Computed values

compound & space group & system & functional & calculated bandgap energy [eV] & experiment \\
\hline
B4P3As & R3m & - & DD-RSH-CAM & 1.90 & - \\
1T-PtS2 & P-3m1 & +2.25% shear strain between [1-100] and [0001] & DD-PBE0 & 0.96 & unstrained PtS2 (P-3m1): band gap 0.95 eV (layer-type structure) \\
IrW & #65 & under +3% shear between [001] and [100] & r²SCAN & 0.00 & - \\
Hf$_2$MgPt$_4$Zn & #166 & +2.4% strain applied along the [0001] axis & vdW-DF-cx & 0.00 & - \\
Bi$_2$In$_4$NP & #156 & under 2 GPa & WC & 0.00 & - \\
ClCs$_2$F$_5$NaV & #107 & AFM stacking of FM (001) layers & GGA-PBEsol & 0.25 & - \\
Co$_6$CuTi$_5$ & #71 & - & HSE & 0.00 & - \\
Cs2RbTaS2Se2 & Ccc2 & - & GGA-PBEsol & 2.47 & - \\
NiSi & #14 & - & PBEsol+DMFT & 0.00 & NiSi (Pnma): band gap 0 eV (a metal, no gap) \\
GeNi$_2$Si$_3$Ti$_3$ & #8 & same cell size and shape as Hf$_3$Ni$_2$Si$_3$Ge & HSE & 0.00 & - \\
Cu$_6$MoS$_8$Sn & #216 & under 4 GPa & HSE & 1.70 & - \\
Ce$_2$H$_4$Se & #166 & - & MGGAC & 0.00 & - \\